DFT results

crystal	symmetry	case	theory	remark	result	experiment
SeS (selenium monosulfide)	C2	-	PBE+D3(BJ)	-	density 3.860 g/cm^3; ⟨d_NN⟩ 2.260 Å; a 11.97 Å; cell angle beta (conventional cell) 127.0 deg; avg. distance from Se to its 2 NNs 2.262 Å; avg. distance from S to its 2 NNs 2.262 Å	SeS (phase not stated): density 3.29 g/cm³
Bi4O4Cl3Br	Amm2	sheet, 1 layer	optB88-vdW	-	ionization potential 7.91 eV	-
Sn4AgAuPd4	Pm	-	PET-OMat-S (machine-learned potential)	-	bulk modulus B 98 GPa	-
beta-TaNO	P21/c	(001) surface, 10.3 Å film	TPSS	-	calculated bandgap energy 1.98 eV	bulk TaNO (P21/c): band gap 2.5 eV
InP (indium monophosphide)	-	thin film exposing the (110) face, ~12 Å thick	GGA-PBE	-	calculated bandgap energy 1.19 eV	-
NbSiC2	P3m1	Zr substituting for Nb, 1 in 9	GGA-PBE	-	density of states N(E) averaged over approximately E_F ± 0.4 eV 0.426 states/eV per atom	-
TiO2	Pnma	(010) surface, 7.4 Å film	RPBE+U	-	EA 3.59 eV	TiO2 (phase not stated): electron affinity 3.9 eV
Rb2SbCl6	Fm-3m	(111) face, film thickness 11.7 Å	r2SCAN+rVV10	-	specific surface energy 0.16 J m-2	-
ZrN (zirconium(III) nitride)	I4/mmm	neutral N vacancy defect, (001)-oriented, in-plane biaxial strain of +3%, supercell size 32 atoms	GGA-PBE	-	density of states N(E) averaged over approximately E_F ± 0.4 eV 0.376 states/eV per atom	-
AlBNP	P3m1	(11-20) face, film thickness 11.1 Å	HSE06@PBE	-	ionization potential 5.42 eV	-
NiFeB2	Pmc21	(010) face, film thickness 7.8 Å	GGA-PBEsol	doubtful	work function Φ 5.26 eV	-
WNbS2TeSe	-	two-dimensional crystal	GGA-PBE	-	work function Φ 5.68 eV	-
ordered W0.5Mo0.5Te2	P-6m2	neutral Te interstitial, referenced to the elemental phases, 24 atoms per supercell, biaxial ε_∥ = -1.5% in (0001)	PET-OMAD-S (machine-learned potential)	doubtful: it includes the strain energy of another functional's geometry	E_f 3.10 eV	-
Mg4SeTe3	Cm	(010) surface, 9.0 Å film	GGA-PBE	-	EA 3.36 eV	-
orthorhombic platinum monosilicide	Pnma	-	r²SCAN	doubtful: it includes the strain energy of another functional's geometry	formation energy -0.69 eV/atom	formation enthalpy -120 kJ/mol, or -0.62 eV/atom (298.15 K)
Zn3MgCd2O6	Cm	-	GGA-PBE	-	density 5.442 g/cm^3; ⟨d_NN⟩ 2.030 Å; a 12.50 Å; cell parameter along the b axis 3.391 Å; cell parameter along the c axis 8.031 Å; cell angle beta (conventional cell) 104.0 deg	-